{"compound": "CaCrO4", "space_group": "I41/amd", "system": "(110) surface, 7.8 Å film", "method": "r2SCAN+rVV10", "remark": "doubtful", "E_vac − E_CBM [eV]": 5.13}
{"compound": "Sc₃In₂N₅(100) surface", "space_group": "#12", "system": "14.0 Å slab", "method": "PBEsol", "E_vac − E_CBM [eV]": 3.59}
{"compound": "Al₆As₄SbP(010) surface", "space_group": "#8", "system": "6.1 Å slab", "method": "PBEsol+D3(BJ)", "E_vac − E_CBM [eV]": 5.10}
{"compound": "Ge₂PBr", "system": "iodine substitutional on bromine in a sheet, site fraction 1/8", "method": "r2SCAN", "remark": "doubtful", "E_vac − E_CBM [eV]": 4.09}
{"compound": "In2Te5", "space_group": "I4/m", "system": "(100) surface, 12.0 Å film", "method": "PBEsol", "E_vac − E_CBM [eV]": 4.41}
{"compound": "hexagonal gallium telluride", "space_group": "#194", "system": "atomically thin sheet, 2L", "method": "MS2", "E_vac − E_CBM [eV]": 4.08}
{"compound": "HZO (HfZrO₄)", "space_group": "#7", "system": "(010)-oriented surface, 10.1 Å slab", "method": "HSE06@PBE", "E_vac − E_CBM [eV]": 3.00}
{"compound": "YSc₃InN₅(110) surface", "space_group": "#107", "system": "6.9 Å slab", "method": "HSE06+D3(BJ)", "E_vac − E_CBM [eV]": 2.08}
{"compound": "MoSeTe", "space_group": "#164", "system": "atomically thin sheet, 3L", "method": "LDA", "remark": "doubtful", "E_vac − E_CBM [eV]": 3.96}
{"compound": "SnSi₃(112̄0) surface", "space_group": "#156", "system": "slab thickness 4.0 Å, H-passivated", "method": "r2SCAN", "E_vac − E_CBM [eV]": 2.64}
{"compound": "tungsten disulfide (WS₂)", "space_group": "#194", "system": "atomically thin sheet, 3L", "method": "HSE06@PBE", "E_vac − E_CBM [eV]": 3.70, "measured": "WS2 (R3m): electron affinity = 3.62 eV (film, 1 layer, inverse photoemission with UPS)"}
{"compound": "YSc₂InN₄(100) surface", "space_group": "#119", "system": "11.6 Å slab", "method": "PBE", "E_vac − E_CBM [eV]": 2.71}
{"compound": "ZrO2", "space_group": "Pca21", "system": "(100) surface, 7.9 Å film", "method": "PBEsol", "E_vac − E_CBM [eV]": 3.77, "measured": "ZrO2 (phase not stated): electron affinity = 2.4 eV"}
{"compound": "Li₂LuCl₅(100) surface", "space_group": "#87", "system": "4.0 Å slab", "method": "LDA", "E_vac − E_CBM [eV]": 5.05}
{"compound": "karrooite (MgTi2O5)", "space_group": "Cmcm", "system": "(001) surface, 10.1 Å film", "method": "PBE", "E_vac − E_CBM [eV]": 3.93}
{"compound": "GaAl₄P₅(112̄0) surface", "space_group": "#160", "system": "5.8 Å slab", "method": "PBE", "E_vac − E_CBM [eV]": 5.10}